Calculated properties

LDA run on HgPbSeTe in R3m, #160, pressurized to 1 GPa finished: cell volume per atom = 26.6 Å^3/atom
PBE+D3(BJ) run on cadmium zinc sulfide (CdZnS₂) in Pm, #6, -0.75% isotropic strain within the (001) plane finished: mh* (harmonic average over directions) = 0.381 m₀
HSE06@PBE run on magnesium hafnium tin oxide (Mg₃HfSn₂O₉) in P4/mmm, #123 finished: calculated Eg = 2.19 eV
PBEsol run on barium strontium zirconium oxide (Ba₃SrZr₂O₈) in Amm2, #38, -1.5% uniaxial deformation along [001] (remark: doubtful) finished: mh* (harmonic average over directions) = 1.737 m₀
PBE run on lanthanum nickel silicide (La₂Ni₃Si₂) in P2₁/c, #14 finished: enthalpy of formation = -0.70 eV atom⁻¹
r²SCAN run on cubic silver(I) oxide in Pn3̄m, #224, applied [001]–[110] shear of +3.6% (remark: without LO-TO splitting) finished: ω_max(Γ) = 554 1/cm [experiment: unstrained Ag2O (Pn-3m): highest zone-centre phonon = 540 cm⁻¹ (powder, 300 K, far-infrared absorption)]
PBE run on V-Fe-Ga compound V₉Fe₃Ga₄ in Pm, #6 finished: largest local magnetic moment (spin contribution) = 0.020 μ_B
HSE06 run on La2ZnTiO6 in Fm-3m finished: calculated Eg = 3.94 eV [experiment: La2ZnTiO6 (P21/c): band gap = 3.9 eV (powder, diffuse reflectance)]
PBE+D3(BJ) run on lead cadmium selenide (PbCdSe₂) in P6̄m2, #187 finished: cell volume per atom = 33.6 Å^3/atom
HSE06@PBE run on lead diselenite (PbSe₂O₅) in P2₁/c, #14, -0.5% uniaxial deformation along [010] finished: calculated Eg = 4.48 eV
PBE+D3(BJ) run on Zn2As2O7 in C2/m finished: mh* (harmonic average over directions) = 1.775 m₀
GFN1-xTB (tight binding) run on titanium vanadium carbide (TiVC₂) in R3̄m, #166 finished: cell volume per atom = 9.1 Å^3/atom